AuBiPd2 (Fm-3m) by vdW-DF-cx → calculated E_g 0.00 eV
C2SiSn (P3m1), uniaxial [0001] strain of -3%, laterally clamped by PW91 → average electron effective mass 0.39 m₀
Ta3Mo5 (Pmmm), -1.5% biaxial strain in the (010) plane by BLYP → N(E) within ~0.2 eV of E_F 0.528 states/eV per atom
O2Si (Ima2), under biaxial strain of +1.6% in the (001) plane by WC → average electron effective mass 0.61 m₀; vs lab value: O2Si (amorphous): electron mass = 0.5 m_e (film, tunnelling effective mass, thermally grown thin oxide, Fowler-Nordheim tunnelling)
AlGa3In2N6 (Cm), under biaxial strain of -1.2% in the (100) plane by MACE-MPA-0+D3(BJ) (machine-learned potential) → E_strained − E_unstrained 3.039 meV/atom, half-trace of the in-plane stress tensor (compression negative) -3.303 GPa
cubic perovskite CaO3Ti, P = 2.5 GPa by PBEsol → a-axis lattice constant 3.828 Å, density ρ 4.024 g/cm^3, average nearest-neighbor distance 2.073 Å, mean distance d_avg of the 6 nearest atoms from the Ti site 1.914 Å; vs lab value: CaO3Ti (E2_1 (perovskite type), Pm-3m) at ambient pressure: a = 3.81 Å (listed as cubic, diffraction); CaO3Ti (perovskite, Pnma) at ambient pressure: density = 4.03 g/cm³ (293 K)
willemite-II N4Si3, under biaxial strain of +3% in the (001) plane by PBE → V/N 10.0 Å^3/atom; vs lab value: unstrained N4Si3 (P63/m): volume = 10.40 Å³/atom (295 K, diffraction)
NbNiSi (F-43m) by LAK → V/N 15.6 Å^3/atom